DFT results

willemite-II Si$_{3}$N$_{4}$, +1.2% equibiaxial strain in (111); PBEsol; m$_{e}$*: 0.72 m_0; vs experimental value: Si3N4 (amorphous): electron mass = 0.5 m_e (film, approximate value)
TlTaS$_{3}$ (space group No. 62); LAK; computed minimum direct energy gap: 0.935 eV; vs experimental value: band gap = 0.78 eV (chain structure of edge-sharing double octahedra, powder, optical measurement)
Cd3In2SnO8 (space group Cm), +0.8% biaxial strain in the (010) plane; SevenNet-l3i5+D3(BJ) (machine-learned potential); atomic volume: 14.7 Å3/atom
GaIn$_{2}$BN$_{4}$ (space group No. 8), P = 6 GPa; GFN1-xTB (tight binding); atomic volume: 12.4 Å3/atom
rutile GeO$_{2}$, P = 8 GPa; PBE+D3(BJ); elastic constant C$_{44}$: 150.1 GPa; vs experimental value: GeO2 (P42/mnm) at ambient pressure: C44 = 161.5 GPa (single crystal, ultrasonics)
AlBN2 (space group P3m1), +1.2% uniaxial strain along [0001]; CHGNet 0.3.0 (machine-learned potential) (remark: without LO-TO splitting); ω$_{max}$(Γ): 935 cm⁻¹
Y$_{5}$Si$_{3}$H (space group No. 193); PBE; DOS near E$_{F}$ (about ±0.4 eV): 0.548 states/eV per atom
SnSi2Ge3 (space group Cm), Cm order; PBE; atomic volume: 24.5 Å3/atom
Co3Sn2S2 (space group R-3m), spins ferromagnetic; PBE; net spin moment: 0.14 Bohr magnetons per atom; vs experimental value: Co3Sn2S2 (R-3m): saturation moment per atom = 0.1412 μB (single crystal, 50 K, saturation magnetisation from M-H loop)
CdZnTe2 (space group P3m1), +0.75% biaxial strain in the (0001) plane; CHGNet 0.3.0 (machine-learned potential); strain energy: 0.384 meV/atom; avg. in-plane stress (+ = tension): 0.225 GPa
CaCrF4 (space group I4/mcm), no spin; PBEsol; atomic volume: 12.5 Å3/atom
C2GaV (space group P3m1), ε_[0001] = +4.5%, uniaxial; PBEsol (remark: doubtful); DOS near E$_{F}$ (about ±0.2 eV): 0.260 states/eV per atom; strain energy: 4.228 meV/atom
Al$_{2}$NP (space group No. 160); LDA; ΔH$_{f}$: -0.85 eV/atom
GeSi3O8 (space group C2); rev-vdW-DF2; computed band gap: 4.75 eV
TiGeSiO6 (space group P2), -3.6% uniaxial strain along [001], other dimensions held; PBE0; computed minimum direct energy gap: 6.963 eV
wurtzite ZnS (space group P63mc), -0.75% biaxial strain in the (10-10) plane; PBEsol+D3; hole conductivity effective mass (directional harmonic mean): 0.479 m_0; strain energy: 1.092 meV/atom; avg. in-plane stress (+ = tension): -1.139 GPa; vs experimental value: unstrained ZnS (P63mc): hole mass = 1.4 m_e (along c, top)
ordered In$_{1.5}$Ga$_{0.5}$O$_{3}$ (space group No. 146), +0.8% equibiaxial strain in (10$\bar{1}$0); PBEsol; m$_{e}$*: 0.16 m_0
K2CuSb (space group Cmcm); PBEsol; m$_{e}$*: 0.41 m_0
ThNi$_{4}$Al$_{8}$ (space group No. 139); r2SCAN; elastic constant C$_{33}$: 261.8 GPa; elastic constant C$_{44}$: 78.01 GPa; Poisson's ratio ν$_{H}$ in the Hill approximation: 0.228; longitudinal acoustic velocity (polycrystalline average): 6.576 km/s; polycrystalline shear wave velocity: 3.905 km/s; Debye characteristic temperature from elastic data: 526.8 K
Hf$_{2}$PtNiSn$_{2}$ (space group No. 160); MACE-MPA-0 (machine-learned potential); Hill-averaged shear modulus G$_{H}$: 62.15 GPa; Young's modulus E in the Hill approximation: 162.1 GPa; elastic constant C$_{11}$: 222.1 GPa; elastic constant C$_{12}$: 99.95 GPa; elastic constant C$_{13}$: 94.31 GPa; elastic constant C$_{33}$: 222.7 GPa
NiAgCu$_{2}$In$_{2}$ (space group No. 187); WC; DOS near E$_{F}$ (about ±0.2 eV): 0.331 states/eV per atom
ordered Sc$_{0.5}$In$_{0.25}$Al$_{0.25}$N (space group No. 47), P = 20 GPa; LDA; hole conductivity effective mass (directional harmonic mean): 0.454 m_0
SnO$_{2}$ (space group No. 194); PBEsol (remark: doubtful); hole conductivity effective mass (directional harmonic mean): 3.432 m_0
ordered Sn$_{0.5}$Si$_{1.5}$GeC (space group No. 25); GFN1-xTB (tight binding) (remark: without LO-TO splitting); ω$_{max}$(Γ): 663 cm⁻¹
MgZn$_{5}$S$_{3}$Se$_{3}$ (space group No. 6); HSEsol; computed minimum direct energy gap: 2.681 eV
La$_{2}$YAlO$_{6}$ (space group No. 38); MACE-MPA-0 (machine-learned potential); ΔH$_{f}$: -3.47 eV/atom
GeSi$_{2}$ (space group No. 119); GFN1-xTB (tight binding) (remark: doubtful); m$_{e}$*: 0.32 m_0
TiTaCu2 (space group Fm-3m); r2SCAN; ΔH$_{f}$: 0.09 eV/atom
PbTiBr$_{6}$, two-dimensional (2D) nanosheet, uniaxial strain of +3.2% parallel to the shortest primitive vector, no Poisson relaxation; LDA; E$_{vac}$ − E$_{CBM}$: 5.40 eV
ordered AlAs$_{0.875}$Sb$_{0.125}$ (space group No. 6), +1% equibiaxial strain in (001); GFN1-xTB (tight binding); strain energy: 1.278 meV/atom; avg. in-plane stress (+ = tension): 0.912 GPa
Rb$_{2}$FBr (space group No. 127), +0.5% [100] uniaxial strain; r2SCAN; computed minimum direct energy gap: 4.376 eV
rock-salt LiF; r²SCAN+D4 (remark: doubtful); hole conductivity effective mass (directional harmonic mean): 2.366 m_0